Simulation summary

GaAl2BAs4 [Pmm2]; PBEsol; compression modulus 82 GPa
Ga4PAs2Sb [R3m]; PET-MAD-S 1.6 (machine-learned potential); compression modulus 62 GPa
cubic O3SnSr [Pm-3m, cubic]; rigid-ion Morse (force field); compression modulus 155 GPa
AlSb; r2SCAN; compression modulus 56 GPa; vs experiment: bulk modulus 58.2 GPa (zincblende)
FH2Sc [P4/mmm, tetragonal]; PBEsol; compression modulus 58 GPa
ordered SrBr0.5I1.5 [P3m1, trigonal]; PBE+D3(BJ); compression modulus 13 GPa
O3SrTa [Pm-3m, cubic], in the BaTaO3 lattice; PBEsol; compression modulus 163 GPa
MoNi [R-3m, rhombohedral]; MACE-MPA-0 (machine-learned potential) (remark: doubtful: the cell is unstable against strain in DFT); compression modulus 210 GPa
C2Sr-II [C2/c, monoclinic]; MACE-MPA-0 (machine-learned potential); compression modulus 54 GPa
ordered Hf0.5Ti0.5N [P-6m2, hexagonal]; PET-OMAD-S (machine-learned potential); compression modulus 243 GPa
NaLiCo2O4 [P2/m]; MACE-MPA-0 (machine-learned potential); compression modulus 105 GPa
Cu2Ga2S3Se [C2, monoclinic]; PET-MAD-S 1.6+D3(BJ) (machine-learned potential); compression modulus 78 GPa
L12 Ir3Ta [Pm-3m, cubic]; revPBE; compression modulus 315 GPa
CGePb2 [P-4m2, tetragonal]; PBEsol; compression modulus 57 GPa
rock-salt InN; PBEsol; compression modulus 179 GPa; vs experiment: bulk modulus 170 GPa
OTaTe [Cmmm, orthorhombic]; MACE-MPA-0 (machine-learned potential); compression modulus 119 GPa